| formula | symmetry | system | method | remark | result | expt. |
|---|---|---|---|---|---|---|
| Hf5Sb3 | P63/mcm | (11-20) surface | r2SCAN | - | surface energy γ 1.19 J/m² | - |
| Heusler Rh2MnGe | Fm-3m | (110) surface | r2SCAN | - | surface energy γ 1.54 J/m² | - |
| Ti3Bi | Cmcm | (001) surface plane, slab: large | r2SCAN | - | ΔE_N* (r2SCAN) -2.65 eV | - |
| α-tungsten trioxide | P4/nmm | (112) surface plane | r2SCAN | - | surface energy γ 0.52 J/m² | - |
| Ti2Pd3 | Cmcm | - | r2SCAN | - | rigidity modulus 42 GPa; Young modulus 116 GPa | - |
| Ni2Pd | I41/amd | (116) surface | r2SCAN | - | surface energy γ 1.70 J/m² | - |
| Ti4CoBi2 | I4/mcm | - | r2SCAN | the magnetic order is undecided | net magnetization 0.00 μB/atom | - |
| Cr4Re | I4/m | (321) surface plane | r2SCAN | - | vacuum work function 3.91 eV | - |
| Ta2Nb5W5 | C2/m | (40-1) surface plane | r2SCAN | - | surface energy γ 2.91 J/m² | - |
| CaCe2P3 | P-3m1 | - | r2SCAN | - | K_0 70 GPa | - |
| pyrochlore terbium titanate | - | - | HSE06 | 4f levels left out | theoretical VBM–CBM gap 4.52 eV | - |
| Cr2Ta2O11 | R-3m | - | r²SCAN+U+rVV10 | - | theoretical minimum vertical gap between the valence and conduction bands 2.19 eV | - |
| YZrMn4Ge4 | P4/mmm | (101) surface | r2SCAN | - | surface energy γ 1.24 J/m² | - |
| Ba6ZrS8 | Fm-3m | - | r²SCAN+rVV10 | - | volume per atom 32.7 Å3/atom | - |
| tetragonal Mn2B | I4/mcm | - | r2SCAN | - | K_0 219 GPa | - |
| ordered Ca3Fe2Hf0.25Zr1.75SiO12 | P-1 | - | r²SCAN+U | - | theoretical VBM–CBM gap 3.26 eV | - |
| B20 CoSi | P213 | (210) surface, no spin | r2SCAN | - | vacuum work function 4.87 eV | CoSi (P213): work function 4.87 eV (polycrystal) |
| InTe2Se | P2_1/m | - | r²SCAN+rVV10 | - | volume per atom 29.7 Å3/atom | - |
| NdMnO3 | Pnma | - | r²SCAN+U | - | rigidity modulus 69 GPa; Young modulus 180 GPa | - |
| BaMo(PO4)2 | C2/m | bands: r2scan, kelvin: 1200 | r²SCAN+DMFT on the frontier bands at 1200 K | - | single-axis instantaneous local moment (frontier-band DMFT) 1.97 Bohr magnetons | - |
| LiN2 | P6_3/mmc | - | r²SCAN+rVV10 | - | K_0 59 GPa | - |
| Sr3Ga3TaSi2O14 | P321 | - | HSE06 | - | volume per atom 13.3 Å3/atom | volume 13.15 Å³/atom (diffraction) |
| CaCu3V4O12 | R-3 | - | r²SCAN+U | - | K_0 226 GPa | - |
| NiZr2N2 | I4/mmm | - | r2SCAN | the magnetic order is undecided | net magnetization 0.02 μB/atom | - |
| Hf2Ta2C3 | C2/m | (101) surface, slab: large | r2SCAN | - | ΔE_F* (r2SCAN) -2.336 eV | - |
| Pd2Cu2H | P4/mmm | - | r2SCAN | - | volume per atom 11.2 Å3/atom | - |
| Pd2Pt3 | I4/mmm | (107) surface plane | r2SCAN | - | surface energy γ 1.78 J/m² | - |
| Ta2SbO6F | Imma | - | HSE06 | - | theoretical VBM–CBM gap 3.34 eV | - |
| La2ZnO4 | Cmce | (100) surface | r2SCAN | - | surface energy γ 0.92 J/m² | - |
| Ta4NbRe3 | Pmmm | - | revTPSS | - | theoretical VBM–CBM gap 0.00 eV | - |
| ZnBe2Se3 | Cc | - | DD-r²SCANH with spin-orbit coupling | - | theoretical VBM–CBM gap 3.91 eV | - |
| beta-NaFeO2-type zinc germanium nitride | - | neutral Zn monovacancy (VZn) | r2SCAN | - | vacancy-induced change in total magnetic moment 2 Bohr magnetons | - |